At the DD-PBE0 level, FrLi3S2 in P-3m1 (+2% biaxial strain in the (10-10) plane) shows a computed smallest direct gap of 5.123 eV.
According to DD-r2SCANH, monoclinic SrMg₃SnN₄ in Cm (biaxial ε∥ = +0.75%, (001) plane) has a computed smallest direct gap of 2.636 eV.
According to LDA (VWN), monoclinic hafnium(IV) sulfide in C2/m has a computed smallest direct gap of 1.036 eV.
At the DD-r2SCANH+SOC level, monoclinic K₃In₂GaO₆ in C2/m shows a computed smallest direct gap of 5.491 eV.
At the HSE06 level, trigonal Cd₇HgSe₈ in P3m1 (in the Cd₇HgS₈ lattice) shows a computed smallest direct gap of 1.391 eV.
At the B1WC level, rhombohedral MgCdO₂ in R3m (biaxial ε∥ = +2.4%, (0001) plane) shows a computed smallest direct gap of 1.996 eV.
According to r2SCAN, trigonal Mg₂SrS₃ in P-3m1 has a computed smallest direct gap of 3.589 eV.
According to HSE06, trigonal Ba₃SrTa₂O₉ in P-3m1 (biaxial ε∥ = -1.2%, (10-10) plane) has a computed smallest direct gap of 5.099 eV, an energy relative to the unstrained cell of 2.553 meV/atom and a mean in-plane stress, positive in tension of -2.213 GPa.
According to HSE06, trigonal GaAl₂N₃ in P3m1 (uniaxial strain ε = -3% along [0001]) has a computed smallest direct gap of 4.578 eV. In the lab, GaAl2N3 (alloy, P63mc) shows a band gap of 4.87 eV (film, optical transmittance and reflectance).
At the HISS level, rhombohedral InGaAl₃Sb₅ in R3m shows a computed smallest direct gap of 1.043 eV.
According to HSE06, tetragonal Be₂CuGaSe₄ in I-42m has a computed smallest direct gap of 2.813 eV.
According to r2SCAN+SOC, orthorhombic SrCaZnAs₂ in Cmc2₁ (biaxial ε∥ = +0.8%, (100) plane) has a computed smallest direct gap of 1.043 eV.
According to r2SCANh, GaAlN2 in P-4m2 (+1.6% biaxial strain in the (001) plane) has a computed smallest direct gap of 3.859 eV.
At the r2SCANh level, trigonal SnSi₃ in P3m1 (uniaxial strain ε = -3% along [0001]) (remark: doubtful) shows a computed smallest direct gap of 0.605 eV.
According to r2SCAN+rVV10, monoclinic GeTeH₂ in Cm has a computed smallest direct gap of 2.319 eV.
At the HSE06 level, trigonal Cd₂Mg₂SeTe₃ in P3m1 shows a computed smallest direct gap of 2.028 eV.
According to GW (G0W0@HSE06), rhombohedral aluminum(III) oxide in R-3 has a computed smallest direct gap of 9.476 eV. Experiment gives Al2O3 (α, R-3c) a band gap of 8.8 eV (direct).
According to PBEsol, orthorhombic Zr₂TiHfO₈ in C222 (in the Zr₂TiGeO₈ lattice) has a computed smallest direct gap of 3.182 eV.
At the M08-SO level, rhombohedral Cd₃ZnS₂Te₂ in R3m shows a computed smallest direct gap of 2.393 eV.
At the MS-B86bl level, orthorhombic BaCdF₄ in Cmcm shows a computed smallest direct gap of 4.305 eV.
At the PBEsol+D3(BJ) level, rhombohedral BaSrNF in R3m shows a computed smallest direct gap of 1.987 eV.
At the mBEEF level, cubic magnesium fluorotitanate in Fm-3m shows a computed smallest direct gap of 5.223 eV.
At the mBJ level, monoclinic GaAl₃Sb₄ in Pm shows a computed smallest direct gap of 1.140 eV.
At the HSE06 level, InN in F-43m (at 5 GPa) shows a computed smallest direct gap of 0.660 eV. Experiment gives InN (zincblende, F-43m) at ambient pressure a band gap of 0.61 eV (direct).